Simulation summary

Task: estimate the HSE03 result for 3C-SiC (space group F-43m).
Answer: calculated band-gap energy 2.0 eV
Experiment gives it a band gap of 2.23 eV (3C, 298 K, indirect).

Q: What does PBE give for trigonal In₂AlNP₂ (space group No. 156)?
A: The mean atomic volume is 21 A^3/atom.

Q: What does PBE give for beta-elemental tantalum (space group No. 136) (+1% biaxial strain in the (001) plane)?
A: The mean atomic volume is 19 A^3/atom.
Experiment gives unstrained Ta (P-421m) a volume of 18.44 Å³/atom (295 K, diffraction).

Q: What does SevenNet-0 (machine-learned potential) give for cubic CsRbZrCl₆ (space group No. 216)?
A: The softest optical mode frequency at q = 0 (negative if unstable) is 11.44 cm^-1.

Q: What does r²SCAN give for cubic cadmium cobaltite (space group No. 227)?
A: The highest spin moment of any atom is 0.000 μ_B.

Task: estimate the SevenNet-0 (machine-learned potential) result for BaSi (space group Cmcm) (-1.5% biaxial strain in the (001) plane).
Answer: mean atomic volume 31 A^3/atom
In the lab, unstrained BaSi (Cmcm) shows a volume of 30.97 Å³/atom (diffraction).

Task: estimate the PBEsol result for orthorhombic SrPbHf₂Se₆ (space group No. 38).
Answer: calculated band-gap energy 0.5 eV

Q: What does GW (G₀W₀@PBE) give for α-quartz SiO2 (space group P3221)?
A: The calculated lowest direct bandgap is 9.065 eV.
In experiments on SiO2 (P42/mnm), the optical gap is 8.75 eV (single crystal, 290 K, optical absorption threshold).

Task: estimate the PBE result for monoclinic Al₁₂As₉SbP₂ (space group No. 6) (-1.2% biaxial strain in the (010) plane).
Answer: mean atomic volume 23 A^3/atom

Q: What does MACE-MPA-0 (machine-learned potential) give for tetragonal Pb₃SnTi₂O₉ (space group No. 123)?
A: The ΔH_f is -2.1 eV atom⁻¹.

Task: estimate the WC result for hcp scandium.
Answer: electronic density of states near the Fermi level (within about 0.2 eV) 1.948 states/eV per atom and Fermi-surface average of v_F 2.350 10⁵ m/s

Q: What does LDA give for rhombohedral Zn₇S₂Se₅ (space group No. 160) (+2.25% uniaxial strain along [0001])?
A: The total energy per atom referenced to zero strain is 3.733 meV per atom and the uniaxial stress σ (positive in tension) is 2.552 GPa.

Task: estimate the LDA result for trigonal Mo₂Se₃Te (space group No. 156) (+1.5% uniaxial strain along [0001]).
Answer: total energy per atom referenced to zero strain 0.856 meV per atom and uniaxial stress σ (positive in tension) 0.844 GPa

Task: estimate the PBE result for orthorhombic TiTa₂Si₆ (space group No. 21) (-2% uniaxial strain along [010]).
Answer: cell parameter a 4.785 Å, cell length b 8.126 Å, c-axis length 6.615 Å, density 7.466 g cm⁻³, average distance from each atom to its closest neighbor 2.572 Å and shortest Si nearest-neighbour distance 2.554 Å

Q: What does WC give for orthorhombic Ag₄AuCuSn₂ (space group No. 38) (on the lattice of Ni4AuCuSn2)?
A: The calculated band-gap energy is 0.0 eV.

Q: What does HSE06@PBE give for NaNbS2 (space group P63/mmc) (+3% biaxial strain in the (10-10) plane)?
A: The calculated band-gap energy is 0.8 eV.

Q: What does PBE give for RuNiSi (space group F-43m)?
A: The softest optical mode frequency at q = 0 (negative if unstable) is 209.3 cm^-1.

Q: What does LDA give for SnAl2GeO6 (space group R3) (remark: doubtful: it includes the strain energy of another functional's geometry)?
A: The ΔH_f is -2.4 eV atom⁻¹.

Q: What does LDA give for YHF (space group F-43m)?
A: The electronic density of states near the Fermi level (within about 0.2 eV) is 0.398 states/eV per atom and the Fermi-surface average of v_F is 4.513 10⁵ m/s.

Q: What does PBE give for beta-tin elemental silicon (space group No. 141)?
A: The mean atomic volume is 15 A^3/atom.
In experiments on Si (Fd-3m), the volume is 20.02 Å³/atom (298 K, diffraction).

Task: estimate the PET-MAD-S 1.6 (machine-learned potential) result for antiperovskite La3InN (space group Pm-3m) (at 1 GPa) (remark: without LO-TO splitting).
Answer: ω_max(Γ) 243 cm^-1

Q: What does RPBE give for rhombohedral Mg₂Cd₄ZnS₇ (space group No. 166) (-2% biaxial strain in the (0001) plane)?
A: The calculated lowest direct bandgap is 0.769 eV.

Task: estimate the rev-vdW-DF2 result for rhombohedral tungsten monocarbide (space group No. 160) (-3.6% biaxial strain in the (0001) plane, other dimensions held).
Answer: electronic density of states near the Fermi level (within about 0.2 eV) 0.368 states/eV per atom, Fermi-surface average of v_F 4.729 10⁵ m/s, total energy per atom referenced to zero strain 80.89 meV per atom and avg. in-plane stress (+ = tension) -37.44 GPa

Q: What does PBEsol give for trigonal SnSi₄C₅ (space group No. 156)?
A: The calculated band-gap energy is 0.7 eV.